Within PET-OMAD-S (machine-learned potential), potassium fluoride [Fm-3m] (biaxially strained by +0.8% in the (111) plane) is found to have a strain energy per atom of 0.389 meV atom⁻¹ and an average in-plane stress (σ_xx + σ_yy)/2 (tensile > 0) of 0.410 GPa.

Within DFT (LDA), thallium bismuth sulfide [R-3m] is found to have a volume of 25.2 Å³ per atom. Measurements on it find a volume of 26.59 Å³/atom (295 K, diffraction).

Al2BP2Sb [P3m1] was studied in DFT-PBEsol, where its formation enthalpy equals -0.23 eV atom⁻¹.

CaScSe2 [P4/mmm] was studied in DFT-PBEsol, where its elastic tensor component C13 equals 17.68 GPa, its elastic tensor component C33 equals 168.5 GPa, its elastic tensor component C44 equals 32.24 GPa, its intraband plasma frequency ω_p (isotropic average) equals 4.245 eV, its ab-plane unscreened plasma frequency equals 4.273 eV and its intraband plasma frequency ω_p (E ∥ c) equals 4.188 eV.

Within DD-r2SCANH, ClLiO2 [C2/c] is found to have a calculated minimum direct band gap of 6.053 eV.

Within r2SCAN+D3(BJ)-ATM, AgAuSe2Sr2Te4Y2 [Amm2] is found to have a harmonic average of the effective mass of holes over crystal directions of 0.317 mₑ and a formation energy referenced to the Cmcm phases of SrYAuSeTe2 and SrYAgSeTe2 of -0.503 meV atom⁻¹.

AlNbO4 [Cmmm] was studied in DFT-r2SCAN, where its volume equals 10.3 Å³ per atom.

SrHfP2O8 [C2/m] was studied in HSE06+BSE, where its electron–hole binding energy of the lowest direct excitonic state equals 1.200 eV, its spectral position of the lowest-energy bright exciton equals 5.590 eV and its refractive index n at 589 nm with electron-hole interaction equals 1.780.

Y2O2Se [P-3m1] (+3.6% biaxial strain in the (0001) plane, other dimensions held) was studied in DFT-r2SCAN, where its average nearest-neighbor distance ⟨d_NN⟩ equals 2.406 Å, its distance from oxygen to the closest atom in its first coordination shell equals 2.246 Å and its distance from O to its farthest first-shell neighbor equals 2.359 Å.

ordered BeSn0.5Si0.5P2 [I-4] was studied in DFT-r2SCAN, where its calculated band gap equals 1.17 eV.

AgCl6LiPb2 [R3] was studied in DFT-PBEsol, where its formation enthalpy equals -1.16 eV atom⁻¹.

Within mTASK, InAl4N5 [R-3m] is found to have a CBM effective mass of 0.45 mₑ.

Hf2Pt3 [I4/mmm] was studied in DFT-PBEsol, where its lowest optical-branch frequency at the BZ center (negative for an imaginary mode) equals 75.34 1/cm.

ordered W0.375Mo0.625 [Im-3m] was studied in vdW-DF3-opt1, where its average DOS within approximately ±0.2 eV of the Fermi level equals 0.568 states/eV per atom.

ordered Mg0.5Cd0.5Ga2O4 [F-43m] was studied in DFT-PBEsol, where its formation enthalpy equals -1.95 eV atom⁻¹.

Ni5Re [Cmmm] was studied in HISS, where its volume equals 10.9 Å³ per atom.

Within rVV10, S2Se2SnV [P-3m1] (remark: without LO-TO splitting) is found to have a highest Γ-point phonon frequency of 342 1/cm.

Within DFT-PBEsol, STi2Y [R3m] (with the lattice vectors of Ti2InS) is found to have a lowest optical-branch frequency at the BZ center (negative for an imaginary mode) of 80.25 1/cm.

CoNiO2Te2 [P4mm] (biaxially strained by -1.2% in the (001) plane) was studied in DFT-r2SCAN (remark: doubtful), where its average in-plane stress (σ_xx + σ_yy)/2 (tensile > 0) equals -6.649 GPa.

Br3CsK2 [P-3m1] was studied in DFT-PBEsol, where its bulk modulus B_0 equals 14 GPa.

CsRb3Te2 [P-4m2] was studied in DFT-HSE06, where its ρ equals 3.287 g cm⁻³, its average nearest-neighbor distance ⟨d_NN⟩ equals 3.742 Å, its a equals 6.130 Å, its c-axis length equals 8.666 Å and its average Te-site bond length (8 nearest neighbors) equals 3.754 Å.

Within DFT-PBEsol, Hf2MoCu [P4/mmm] is found to have a θ_D from elastic constants of 276.6 K.

Within LDA+U, MgWO4 [I41/a] is found to have a calculated minimum direct band gap of 2.923 eV. In the lab, MgWO4 (wolframite, monoclinic, P2/c) shows a band gap of 4.06 eV.

Within HSE12s, fluorite-type platinum dialuminide (under uniaxial strain of -1.2% in the [001] direction) (remark: without LO-TO splitting) is found to have a highest Γ-point phonon frequency of 309 1/cm.